DFT results

Compound & Symmetry & Functional & Result & experiment \\
\hline
cubic IrSbTe & P2_13 & r2SCAN+rVV10 & E_form -0.49 eV atom⁻¹ & - \\
orthorhombic NbMg2N3 & Cmc2_1 & HSE06 & volume 13.1 A^3/atom & - \\
hexagonal Au2ZnNa2Te3 & P6_3mc & r²SCAN & modulus of rigidity (G) 14 GPa; Young's modulus E 37 GPa & - \\
cubic BiHgSrRb & F-43m & r²SCAN & E_form -0.66 eV atom⁻¹ & - \\
rhombohedral TaCuO3 & R-3c & HSE06 & calculated Eg 2.10 eV & band gap 2.23 eV (powder, diffuse reflectance) \\
cubic UYAs2 & Fd-3m & r²SCAN & magnetic moment per atom 0.68 μB per atom & - \\
Ba2H4P2O6(HPO3) & P1 & r²SCAN & E_form -2.06 eV atom⁻¹ & - \\
rhombohedral BaCs4Cl6 & R-3c & r2SCAN+rVV10 & density ρ 3.45 g/cm3; E_compound − E_competing phases 48 meV per atom; cohesive energy Ec 3.68 eV atom⁻¹ & - \\
tetragonal Cu4Pd & P4_2/m & r²SCAN & volume 12.2 A^3/atom & volume 12.44 Å³/atom (diffraction) \\
ferroelectric alpha-ZnK2Br4 & P2_1 & PBE & volume 36.0 A^3/atom & volume 32.63 Å³/atom (144 K, diffraction) \\
triclinic MnVP2O8F2 & P-1 & r2SCAN+U & E_form -2.44 eV atom⁻¹ & - \\
hexagonal close-packed Ti & - & PBE & magnetic moment per atom 0.00 μB per atom & - \\